Calculated properties

## CaRu2Zn2B (No. 123)
r2SCAN results
density of electronic states g(E) within roughly 0.4 eV on either side of the Fermi level: 0.596 states/eV per atom

## Sc2CuGa2 (No. 127), (100) face, film thickness 9.7 Å
LDA results
density of electronic states g(E) within roughly 0.2 eV on either side of the Fermi level: 0.837 states/eV per atom

## CaSeO4 (calcium selenate) (No. 64), sulfur substituting for selenium, substituted fraction x = 1/4
r²SCAN+D3(BJ)-ATM results
calculated largest spacing between adjacent energy levels near the Fermi level: 4.569 eV
calculated energy separation between the highest filled and lowest empty states: 4.569 eV

## Ta2Rh5Ni (No. 55), neutral rhodium vacancy (site 3 of 3), 32-atom simulation cell
AM05 results
density of electronic states g(E) within roughly 0.4 eV on either side of the Fermi level: 0.686 states/eV per atom

## Li2PdBr6 (No. 162), 2D form, number of layers: 2
TASK results
IP: 7.57 eV

## AuCu2 (No. 141), (001) face, film thickness 17.2 Å
r2SCAN results
surface energy: 1.22 J/m2

## Ga2AsSb (P21), (100) surface, 7.6 Å film
BEEF-vdW results
remark: doubtful: it includes the strain energy of another functional's geometry
surface energy: 0.28 J/m2

## MgLaZn (No. 157), gallium substituting for zinc (next to 6 La and 3 Mg), substituted fraction x = 1/9
PBEsol results
substitutional energy: -0.76 eV

## Ti5Al11 (No. 99), lead substituting for aluminum (site 7 of 7), substituted fraction x = 1/22
OFR2 results
remark: doubtful: it includes the strain energy of another functional's geometry
substitutional energy: 1.62 eV

## Ti2NbCo (No. 65)
PBEsol results
lattice parameter along the a axis: 4.242 Å
b: 4.250 Å
unit-cell parameter c: 6.549 Å
density: 6.964 g/cm^3
average nearest-neighbor distance: 2.623 Å
mean Co–neighbor distance (8 nearest neighbors): 2.565 Å

## Mn3Ge (Pm-3m)
PBEsol+DMFT results
largest paramagnetic-state d-shell local moment at long times: 1.933 Bohr magnetons
largest equal-time local magnetic moment of any d shell: 2.616 Bohr magnetons

## L21 ScNi2Ga, (110) face, film thickness 10.5 Å
r²SCAN+rVV10 results
density of electronic states g(E) within roughly 0.2 eV on either side of the Fermi level: 0.655 states/eV per atom

## Rb2KNbO4 (No. 121), calcium substituting for potassium, substituted fraction x = 1/4
r²SCAN+rVV10 results
substitutional energy: -0.01 eV

## Hf5Fe4Cu (No. 123), (101) face, film thickness 9.1 Å
HISS results
calculated band gap: 0.00 eV

## Pd5Ag, (010)-cut slab, roughly 12 angstroms thick
PBEsol results
E_vac − EF: 5.21 eV

## anti-ThCr2Si2-type La2BiO2, neutral bismuth vacancy, 25-atom supercell, referenced to the pure elements
SevenNet-0 (machine-learned potential) results
defect formation energy: 0.28 eV

## YPd2Zn4 (P42/mnm), (100) surface, 3.7 Å film
PBEsol results
remark: doubtful
density of electronic states g(E) within roughly 0.2 eV on either side of the Fermi level: 0.616 states/eV per atom

## Ge3C (No. 166), (11-20) face, film thickness 9.1 Å
r2SCAN results
E_vac − EF: 4.62 eV

## RuPdP (No. 216)
WC results
remark: doubtful: it includes the strain energy of another functional's geometry
formation enthalpy: -0.50 eV/atom

## Ba9LaAu4Bi2 (No. 1), close dopant pair
r2SCAN results
remark: doubtful: the reference from which the result counts may be unsound
E_int of the pair (< 0 for attraction): -0.314 eV

## Pt5PdCu6 (No. 10), (001) face, film thickness 19.5 Å
MACE-MPA-0 (machine-learned potential) results
surface energy: 1.36 J/m2

## CdSn3Se4 (No. 123), (110) face, film thickness 11.8 Å
HSE06 results
calculated band gap: 0.67 eV

## AgMnSe2 (P-3m1), neutral Se vacancy, 36-atom cell, from the pure elements
PBEsol results
defect formation energy: 1.06 eV

## Hf5TiC3N3 (P3m1)
mBEEF results
density of electronic states g(E) within roughly 0.4 eV on either side of the Fermi level: 0.242 states/eV per atom

## FeSi (iron monosilicide) (No. 221), indium substituting for silicon, substituted fraction x = 1/16
PBEsol results
substitutional energy: 2.94 eV

## WMo3S2Se6 (No. 6), tantalum substituting for molybdenum (site 2 of 3), substituted fraction x = 1/6
mBEEF results
remark: doubtful: the moment doesn't fit the electron count, so bands are partly filled on this k-mesh
calculated largest spacing between adjacent energy levels near the Fermi level: 0.666 eV
calculated energy separation between the highest filled and lowest empty states: 0.000 eV

## Sc4Zr (No. 87)
r2SCAN results
formation enthalpy: 0.04 eV/atom

## HgZn2S2Se (No. 160), (11-20) face, film thickness 3.9 Å
r²SCAN+D3(BJ) results
E_vac − E_CBM: 3.62 eV

## cubic chromium nitride
r2SCAN results
remark: not the ground state
density of electronic states g(E) within roughly 0.4 eV on either side of the Fermi level: 0.475 states/eV per atom
spin polarization near EF: 84.38 %
largest on-site spin moment: 2.634 Bohr magnetons
measured: ordered moment 2.4 μB (for Cr, in the orthorhombic phase below the Néel point, by neutron diffraction)

## rutile MoO2 (P42/mnm), (110) surface, 13.9 Å film
HISS results
remark: doubtful: it includes the strain energy of another functional's geometry
surface energy: 1.53 J/m2

## Sr3Ru4Sn4 (No. 121), neutral ruthenium vacancy, 33-atom simulation cell
HSE06 results
density of electronic states g(E) within roughly 0.4 eV on either side of the Fermi level: 0.474 states/eV per atom

## ZnSe (zinc selenide) (No. 136)
AM05 results
remark: doubtful: it includes the strain energy of another functional's geometry
formation enthalpy: -0.63 eV/atom
measured: ZnSe (F-43m): formation enthalpy -163 kJ/mol